Q: What does PBE+D3(BJ) give for NbPBr (P-6m2) (+0.75% biaxial strain in the (0001) plane)?
A: The lattice parameter along the a axis is 3.287 angstrom, the lattice constant c is 12.51 angstrom, the crystal density is 5.785 g/cm³, the mean nearest-neighbour (NN) spacing is 2.582 angstrom, the shortest P–neighbor distance in the first coordination shell is 2.509 angstrom and the longest center-to-vertex distance in the P coordination polyhedron is 2.509 angstrom.

Q: What does BLYP+D3 give for Al3AsSb2 (No. 156)?
A: The electron effective mass m* is 0.21 mₑ.

Task: estimate the PBE+D2 result for PdTeSe (No. 156) (ε_biax = -1.5% in the (0001) plane) (remark: doubtful).
Answer: Fermi-surface average of vF 5.997 10⁵ m/s

Q: What does CHGNet 0.3.0 (machine-learned potential) give for Mg3Sc (No. 221)?
A: The G_VRH is 9.98 GPa, the E_VRH is 27.96 GPa, the single-crystal elastic constant C11 is 52.93 GPa, the single-crystal elastic constant C12 is 43.97 GPa, the single-crystal elastic constant C44 is 16.92 GPa and the Voigt-Reuss-Hill Poisson ratio ν_VRH is 0.401.

Q: What does PBE give for CdMn2ZnSe4 (No. 6) (remark: not the ground state)?
A: The net magnetization is 1.25 Bohr magnetons per atom.

Q: What does HSE06@PBE give for SnGeSi2O8 (No. 1) (ε_biax = -2.4% in the (001) plane)?
A: The calculated smallest direct gap is 4.994 eV.

Q: What does PBE give for CuAl3 (No. 139)?
A: The product of resistivity and electron mean free path in the ab plane is 6.034 10⁻¹⁶ Ω m² and the ρ × λ parallel to the c axis is 6.898 10⁻¹⁶ Ω m².

Task: estimate the LDA result for Ti2Pt2GeSi (No. 115) (remark: doubtful).
Answer: electron effective mass m* 0.52 mₑ

When SiC (P63mc) is measured, the formation enthalpy is -65.2 kJ/mol (6H, 298 K).
Task: estimate the PET-OMAD-S+D3(BJ) (machine-learned potential) result for moissanite-6H (carborundum) (initial space group P63mc).
Answer: formation energy -0.31 eV atom⁻¹

Task: estimate the PBE result for Sc2Mo4Al3C3 (No. 63) (ε_biax = -1.6% in the (001) plane).
Answer: longest center-to-vertex distance in the Al coordination polyhedron 2.806 angstrom and out-of-plane strain normal to (001) 1.113 %

Q: What does r2SCAN give for Hf2TiTaO8 (No. 3)?
A: The V/N is 13.2 A^3/atom.

Experimentally, Ta (P-421m) has a volume of 18.44 Å³/atom (295 K, diffraction).
Q: What does PBE give for face-centered cubic elemental tantalum?
A: The V/N is 18.8 A^3/atom.

Task: estimate the PBE result for MoCrO4 (Cmm2) (+1% uniaxial strain along [100]).
Answer: net magnetization 0.00 Bohr magnetons per atom

Q: What does r2SCAN give for LiSrZrNbO6 (F-43m)?
A: The electron effective mass m* is 0.51 mₑ.

In the lab, unstrained ScRu2 (MgZn2 type (C14), P63/mmc) shows a = 5.195, c = 8.525 Å.
Q: What does r2SCAN give for ScRu2 (No. 194) (ε_biax = +0.75% in the (10-10) plane)?
A: The lattice constant c is 8.695 angstrom, the crystal density is 8.394 g/cm³, the mean nearest-neighbour (NN) spacing is 2.663 angstrom, the shortest Ru–neighbor distance in the first coordination shell is 2.464 angstrom, the longest center-to-vertex distance in the Ru coordination polyhedron is 2.653 angstrom and the out-of-plane strain normal to (10-10) is -0.896 %.

Q: What does PET-OMat-S (machine-learned potential) give for V5CN4 (No. 87) (remark: without LO-TO splitting)?
A: The ω_max(Γ) is 739 1/cm.

In the lab, ZnSe (F-43m) shows a band gap of 2.6 eV (cubic).
Q: What does HSE06 give for zinc monoselenide (ZnSe)?
A: The calculated smallest direct gap is 2.277 eV.

Task: estimate the r2SCAN result for In6PAs5 (No. 156) (+2.4% equibiaxial strain in (0001), other strain components zero).
Answer: wavenumber of the lowest-lying optical phonon at the Brillouin zone centre (negative if imaginary) 29.65 1/cm

Task: estimate the HSE06@PBE result for Ga5AlN6 (No. 156) (ε_biax = -1.5% in the (0001) plane).
Answer: calculated band gap Eg 3.54 eV

Q: What does PBE+D3(BJ) give for InPS2Te2 (C2) (-3% biaxial strain in the (001) plane)?
A: The electron effective mass m* is 0.41 mₑ.

Task: estimate the Stillinger-Weber (force field) result for Hg5S3SeTe (Imm2).
Answer: bulk elastic modulus 57 GPa

Experiment gives unstrained LiTaO3 (R3c) a smallest direct gap of 4.9 eV (298 K).
Task: estimate the HSE06@PBE result for ferroelectric LiTaO3 (R3c) (-4.5% biaxial strain in the (0001) plane, other dimensions held).
Answer: calculated smallest direct gap 5.971 eV

Task: estimate the EAM (force field) result for Fe7PtPd6 (No. 123).
Answer: G_VRH 55.86 GPa, E_VRH 151.8 GPa, single-crystal elastic constant C11 275.4 GPa, single-crystal elastic constant C12 109.3 GPa, single-crystal elastic constant C13 161.0 GPa and single-crystal elastic constant C33 202.3 GPa

Q: What does PET-OMat-S (machine-learned potential) give for In2CN (No. 166)?
A: The G_VRH is 73.66 GPa, the E_VRH is 187.2 GPa, the single-crystal elastic constant C11 is 242.4 GPa, the single-crystal elastic constant C12 is 94.77 GPa, the single-crystal elastic constant C13 is 77.41 GPa and the single-crystal elastic constant C33 is 242.6 GPa.

Task: estimate the PW91 result for B1 indium monoantimonide ([111] axis strained by +1%, remaining dimensions unchanged) (remark: doubtful: the k-mesh, or the interpolation on it, may be too coarse).
Answer: density of states N(E) averaged over approximately EF ± 0.2 eV 0.629 states/eV per atom and Fermi-surface average of vF 9.869 10⁵ m/s

Q: What does PBEsol give for ScInAl2N4 (P3m1) (remark: without LO-TO splitting)?
A: The ω_max(Γ) is 752 1/cm.

Task: estimate the PBE result for wurtzite cadmium(II) selenide.
Answer: wavenumber of the lowest-lying optical phonon at the Brillouin zone centre (negative if imaginary) 35.37 1/cm

Task: estimate the PBE result for LaLuF6 (No. 10) ([010] axis strained by +2.4%, remaining dimensions unchanged).
Answer: uniaxial stress σ (positive in tension) 2.813 GPa

Task: estimate the r2SCAN+D3(BJ) result for PaOBr3 (C2/m) (remark: without LO-TO splitting).
Answer: ω_max(Γ) 579 1/cm

Q: What does PBE give for Sc5N4P (No. 87) (ε_biax = +2.25% in the (001) plane)?
A: The out-of-plane strain normal to (001) is -1.110 %.

Measurements on unstrained ZnS (4H, P63mc) find a band gap of 3.85 eV.
Q: What does HSE06@PBE give for 4H-zinc(II) sulfide (No. 186) (ε_biax = +0.8% in the (0001) plane)?
A: The calculated band gap Eg is 3.12 eV.

Q: What does HSE06 give for barium manganese trioxide (BaMnO3) (No. 160) (ε_biax = +4.5% in the (0001) plane)?
A: The net magnetization is 0.20 Bohr magnetons per atom.